Calculations on spinel-type potassium cadmium cyanide with HSE06+D3 yield an atomic volume of 24 A^3/atom. As measured, it has a volume of 24.06 Å³/atom (diffraction). With vdW-DF-cx, we obtain for GdPt in Pnma an atomic volume of 22 A^3/atom. In experiments on it, the volume is 22.25 Å³/atom (diffraction). Calculations on berthierite (FeSb$_{2}$S$_{4}$) with GGA-PBE yield an atomic volume of 20 A^3/atom. Measurements on it find a volume of 21.65 Å³/atom (diffraction). Calculations on tetragonal lanthanum tetraboride in P4/mbm, No. 127 with BLYP yield an atomic volume of 12 A^3/atom. As measured, it has a volume of 11.21 Å³/atom (diffraction). With PET-OMATPES (a learned potential that was trained on r2SCAN), at its own relaxed structure and not DFT's, we obtain for Heusler MnCo$_{2}$Si an atomic volume of 11 A^3/atom. Experiment gives MnCo2Si (Fm-3m) a volume of 11.09 Å³/atom (diffraction). With B3LYP, we obtain for trigonal In$_{3}$Pd$_{2}$ in P$\bar{3}$m1, No. 164 an atomic volume of 21 A^3/atom. With PBEsol, at 300 K with vibrations, on the crystal relaxed again in that, we obtain for Cr3Si-type V$_{3}$Ge an atomic volume of 13 A^3/atom. As measured, it has a volume of 13.65 Å³/atom (diffraction). With HSE06, we obtain for pyrite-type zinc disulfide an atomic volume of 18 A^3/atom. Calculations on CsCuS6 in P-1 with GGA-PBEsol yield an atomic volume of 25 A^3/atom. Measurements on it find a volume of 25.24 Å³/atom (diffraction). Calculations on jalpaite CuAg$_{3}$S$_{2}$ with GGA-PBEsol yield an atomic volume of 17 A^3/atom. Experiment gives it a volume of 18.41 Å³/atom (diffraction). Calculations on orthorhombic lead dibromide with revTPSS yield an atomic volume of 31 A^3/atom. Experimentally, it has a volume of 30.32 Å³/atom (diffraction). With RPBE, we obtain for SrBi2O6 in P-31m an atomic volume of 17 A^3/atom. Measurements on SrBi2O6 (P-31m) find a volume of 15.77 Å³/atom (diffraction). Calculations on Heusler AlVMn$_{2}$ with r2SCANh yield an atomic volume of 14 A^3/atom. Calculations on cubic Cd$_{4}$As$_{2}$Br$_{3}$ in Pa$\bar{3}$, No. 205 with GGA-PBEsol yield an atomic volume of 28 A^3/atom. As measured, Cd4As2Br3 (Pa-3) has a volume of 27.95 Å³/atom (150 K, diffraction). Calculations on triclinic NaCaB$_{5}$O$_{6}$(OH)$_{6}$·5H$_{2}$O in P$\bar{1}$, No. 2 with revPBE+D3 yield an atomic volume of 8 A^3/atom. As measured, it has a volume of 8.61 Å³/atom (diffraction). Calculations on monoclinic EuK$_{2}$SiSe$_{5}$ in P2$_{1}$/c, No. 14 with r2SCAN0 yield an atomic volume of 29 A^3/atom. In the lab, it shows a volume of 28.44 Å³/atom (171 K, diffraction).